Simulation summary

Formula	Symmetry	System	Method	Remark	Result	observed
ordered Mg0.25Cd0.75Se	Amm2, #38	uniaxial strain ε = +3% along [100]	WC	-	calculated direct gap E_g,dir 0.661 eV	-
zinc-blende GaN	F-43m, #216	under uniaxial strain of +3% in the [111] direction, other dimensions fixed	DFT (LDA)	doubtful	⟨ε_∞⟩ 6.454	unstrained GaN (zinc blende, F-43m): electronic permittivity 5.35 (single crystal, 300 K)
zircon-type LuVO4	I41/amd	-	PET-OMAD-S (machine-learned potential)	-	atomic volume 12.9 Å³ per atom	volume 12.80 Å³/atom (298 K, diffraction)
ordered Hf0.25Ti0.75Si2	Amm2, #38	-	DFT-PBEsol	-	density of states N(E) averaged over approximately E_F ± 0.4 eV 0.289 states/eV per atom	-
La3YO6	R-3, #148	-1% (0001) biaxial strain	DFT (LDA)	doubtful	harmonic mean of the directional hole effective masses 6.833 m_e	-
TlSe	P63/mmc, #194	+1% (0001) biaxial strain, out-of-plane dimension fixed	PBE+D3	-	calculated band gap E_g 0.00 eV	unstrained TlSe (I4/mcm): band gap 0.74 eV (298 K)
Al3PAs2	P3m1, #156	-	DFT-r2SCAN	-	calculated direct gap E_g,dir 2.745 eV	-
CrVSe4	Imma, #74	-	DFT-HSE06	-	maximum local spin moment 2.943 μ_B	-
CsSnClI2	Pmmm	-1% uniaxial strain along [010]	DFT-PBE	-	maximum first-shell Cl–neighbour separation r_max 2.740 Å	-
Ti2CGe MAX phase	P63/mmc, #194	under uniaxial strain of +3% in the [0001] direction, other dimensions fixed	LAK	-	calculated band gap E_g 0.00 eV	unstrained Ti2CGe (P63/mmc): band gap 0 eV (a metal, no gap)
Ca2ZrHfO6	P4mm, #99	-	SCAN	doubtful: it includes the strain energy of another functional's geometry	ΔE relative to P4/mmm -48.86 meV per atom	-
Ga2AlN2Sb	I-4m2, #119	-	DFT-PBE	-	density of states N(E) averaged over approximately E_F ± 0.2 eV 0.326 states/eV per atom	-